First-principles data

| compound | space group | system | functional | remark | result | expt. |
|---|---|---|---|---|---|---|
| matlockite-type SrFCl | P4/nmm, no. 129 | under uniaxial strain of -1.5% in the [100] direction | DFT (LDA) | - | electron effective mass m* 0.54 m_e | - |
| PtSr2O2S2 | I4/mmm, no. 139 | - | DFT-r2SCAN | - | N(E) within ~0.2 eV of E_F 0.446 states/eV per atom | - |
| CrCuS2 | R3m, no. 160 | (0001) in-plane biaxial strain of +2% | DFT-PBE | - | maximum atom-resolved spin moment 2.687 μB | unstrained CrCuS2 (R3m): ordered moment = 2.37 μB (for Cr, by neutron diffraction) |
| TiSiN2O | Cc, no. 9 | (001) in-plane biaxial strain of +1.2% | DFT-PBEsol | - | lattice parameter a 9.657 angstrom; unit-cell parameter b 5.876 angstrom; c-axis lattice parameter 5.032 angstrom; density ρ 2.790 g/cm3; avg. NN distance r_NN 1.716 angstrom; shortest Si nearest-neighbour distance 1.642 angstrom | - |
| MnMg3O4 | C2/m, no. 12 | - | rigid-ion Morse (force field) | - | G_VRH 93.32 GPa; Hill Young's modulus E_H 233.5 GPa | - |
| CuBiSbCl | P3m1 | - | DFT (LDA) | - | lowest optical phonon frequency at Γ (imaginary shown as negative) 26.58 1/cm | - |
| Bi3SbPO4Cl | Cm, no. 8 | (001) in-plane biaxial strain of -1.2% | DFT-PBE | - | longest Bi–X distance (X = first-shell neighbor) 2.363 angstrom; relative change in the (001) interplanar spacing 0.799 % | - |
| Al3SbAs2 | P3m1, no. 156 | (0001)-plane biaxial strain: -4.5%, cell clamped out of plane | DFT-PBE | doubtful: the gap is so narrow that the bands may be inverted | hole effective mass (harmonic mean over directions) 0.249 m_e | - |
| Ti2PbCaO6 | Pmm2, no. 25 | - | DFT-PBEsol | - | B_0 67 GPa | - |
| Ge5SnN8 | I-4 | - | PET-MAD-S 1.6 (machine-learned potential) | - | ΔE_f -0.04 eV atom⁻¹ | - |
| BiSbTe3 | R3m, no. 160 | - | PBE+D3(BJ) | - | lattice parameter a 4.330 angstrom; c-axis lattice parameter 30.07 angstrom; density ρ 7.280 g/cm3; avg. NN distance r_NN 3.063 angstrom | - |
| Cu4NH | P-43m | +2.4% biaxial strain in the (001) plane, other dimensions held | DFT-PBEsol | - | strain-induced change in total energy 9.063 meV per atom; avg. in-plane stress (+ = tension) 5.650 GPa | - |
| VScCa2O6 | I4/m, no. 87 | (001) in-plane biaxial strain of -1% | DFT-PBE | - | electron effective mass m* 1.02 m_e | - |
| Tl3PBr6 | Fm-3m | at 1 GPa | PET-OMAD-S (machine-learned potential) | - | V/N 31.7 Å³/atom | - |
| GeBiGaTe4 | P2, no. 3 | - | DFT-PBE | - | N(E) within ~0.4 eV of E_F 0.227 states/eV per atom | - |
| ordered In0.5Al0.5 | Pm-3m, no. 221 | - | DFT-PBEsol | - | density ρ 5.519 g/cm3; avg. NN distance r_NN 3.026 angstrom; lattice parameter a 3.494 angstrom; Al-site bond length averaged over the 8 nearest neighbours 3.026 angstrom | - |
| ordered Hf0.25Zr0.75O2 | Pm, no. 6 | (001) in-plane biaxial strain of -2.4% | DFT-PBEsol | doubtful | electron effective mass m* 3.19 m_e | - |
| MoTeSe | P3m1, no. 156 | - | DFT (LDA) | - | avg. Fermi velocity v_F 2.874 10⁵ m/s | - |
| GaIn2Sb3 | Imm2, no. 44 | - | PET-OMat-S (machine-learned potential) | - | G_VRH 19.37 GPa; Hill Young's modulus E_H 49.58 GPa; Poisson's ratio (Voigt–Reuss–Hill average) 0.280; empirical-model Hv 2.924 GPa; v_L (polycrystal) 3.437 km s⁻¹; polycrystalline transverse sound velocity 1.899 km s⁻¹ | - |
| WSnO5 | Pmn21, no. 31 | - | DFT-PBE | - | electron effective mass m* 0.72 m_e | - |
| hollandite Ru4KO8 | - | - | DFT-PBE | - | lattice parameter a 9.940 angstrom; c-axis lattice parameter 3.165 angstrom; density ρ 6.069 g/cm3; avg. NN distance r_NN 2.042 angstrom; shortest Ru nearest-neighbour distance 1.935 angstrom; longest Ru–X distance (X = first-shell neighbor) 2.060 angstrom | a = 9.86, c = 3.135 Å (powder, X-ray diffraction) |
| TaNbSiGe | Pmm2, no. 25 | under an applied pressure of 10 GPa | DFT (LDA) | - | N(E) within ~0.2 eV of E_F 0.363 states/eV per atom | - |
| SbP | - | ultrathin sheet | revPBE+SOC | doubtful | ionization potential 4.12 eV | - |
| GeSiO4 | P-421m | - | DFT-PBE | - | single-crystal elastic constant C33 593.5 GPa; single-crystal elastic constant C44 169.1 GPa | - |
| SnBiSbTe4 | - | sheet | DFT-PBEsol | - | lattice parameter a 4.331 angstrom; avg. NN distance r_NN 3.059 angstrom; thickness between the outermost atoms 11.10 angstrom | - |
| wurtzite InP | P63mc | +2% biaxial strain in the (0001) plane | rSCAN | - | V/N 26.4 Å³/atom | unstrained InP (F-43m): volume = 25.03 Å³/atom (diffraction) |
| AgMo2KC2 | P-6m2, no. 187 | under uniaxial strain of -0.75% in the [0001] direction | DFT-PBE | - | lattice parameter a 3.161 angstrom; c-axis lattice parameter 10.88 angstrom; density ρ 6.400 g/cm3; avg. NN distance r_NN 2.319 angstrom; shortest K nearest-neighbour distance 2.896 angstrom; longest K–X distance (X = first-shell neighbor) 3.161 angstrom | - |
| tetrataenite (FeNi) | - | under uniaxial strain of -0.8% in the [001] direction | DFT-PBEsol | - | lowest optical phonon frequency at Γ (imaginary shown as negative) 215.3 1/cm | - |
| BiSbSe3 | - | ultrathin sheet, biaxially strained in plane by +2.4% | PET-MAD-S 1.6+D3(BJ) (machine-learned potential) | - | lowest optical phonon frequency at Γ (imaginary shown as negative) 40.63 1/cm | - |
| PtSnS2Te2 | - | ultrathin sheet | DFT-PBE | - | avg. NN distance r_NN 2.565 angstrom; thickness between the outermost atoms 3.099 angstrom; lattice parameter a 3.856 angstrom; unit-cell parameter b 6.625 angstrom; Sn-site bond length averaged over the 6 nearest neighbours 2.772 angstrom | - |
| NbFeBa2O6 | P4/mmm, no. 123 | ordered P4/mmm structure with 33% unlike-atom pairs | DFT-HSE06 | not the ground state | maximum atom-resolved spin moment 4.234 μB | - |
| ordered Mg0.75Zn0.25S | P3m1, no. 156 | - | DFT (LDA) | - | lowest optical phonon frequency at Γ (imaginary shown as negative) 52.94 1/cm; average electronic part of the relative permittivity 4.612; long-wavelength index of refraction (isotropic average) 2.148; optical birefringence (extraordinary minus ordinary) -0.020 | - |